First-principles data

Task: estimate the PBEsol result for TaNbAl4 in P2.
Answer: ρ_calc 6.483 g/cm3, average nearest-neighbor distance ⟨dNN⟩ 2.739 Å, length of lattice vector a 4.949 Å, b-axis lattice constant 8.768 Å, lattice parameter c 6.911 Å and angle between the a and c axes of the conventional cell 101.9 degrees

Task: estimate the PBE result for WTiS2Se2 in P-6m2 (remark: doubtful: it includes the strain energy of another functional's geometry).
Answer: formation energy per atom -0.84 eV/atom

Task: estimate the PBEsol result for Pb2ZrSnO6 in P4mm.
Answer: formation energy per atom -2.03 eV/atom

Task: estimate the PBEsol result for dolomite CaMgC2O6 in R-3 (-1.2% biaxial strain in the (0001) plane) (remark: without LO-TO splitting).
Answer: highest phonon wavenumber at q = 0 (without LO–TO splitting) 1450 1/cm
Measurements on unstrained CaMgC2O6 (R-3) find a highest zone-centre phonon of 1441 cm⁻¹ (295 K, Raman).

Task: estimate the PBEsol result for MoRu in P-6m2 (-0.8% biaxial strain in the (0001) plane).
Answer: lowest optical-branch frequency at the BZ center (negative for an imaginary mode) 142.1 1/cm

Q: What does PBEsol give for WCrCN in I-4m2 (at 2 gigapascals)?
A: The volume strain εV is -0.609 %.

Task: estimate the PBE result for Pb6S3SeTe2 in C2/m (+0.5% biaxial strain in the (100) plane) (remark: doubtful).
Answer: electron band mass 0.15 m₀

Task: estimate the PET-OMAD-S (machine-learned potential) result for disilicon carbide in P-3m1.
Answer: volume per atom 14.9 Å³/atom

Task: estimate the PBE result for silver indium selenide in P4/mmm (same cell size and shape as AgBiSe2).
Answer: electronic DOS in a window of about ±0.2 eV centered on the Fermi energy 0.494 states/eV per atom

Task: estimate the GFN1-xTB (tight binding) result for diamond cubic tin (uniaxially strained by -0.8% along [001]).
Answer: lowest optical-branch frequency at the BZ center (negative for an imaginary mode) 213.8 1/cm

Task: estimate the MACE-MPA-0+D3(BJ) (machine-learned potential) result for Li3PSeS3 in Amm2.
Answer: G_Hill 11.96 GPa, E_VRH 32.21 GPa, ω_max(Γ) of the simulation cell 522.0 1/cm and energy relative to the Cm ordering 2.342 meV per atom

Q: What does PBEsol give for MnFeCo2Ni4 in Pmm2 (+2.4% uniaxial strain along [001])?
A: The electronic DOS in a window of about ±0.2 eV centered on the Fermi energy is 0.986 states/eV per atom, the spin polarisation of the electronic states near the Fermi level is -13.31 %, the largest atomic spin magnetic moment is 2.937 Bohr magnetons, the ΔE vs. the undeformed cell is 3.042 meV per atom and the uniaxial tensile stress (negative in compression) is 4.033 GPa.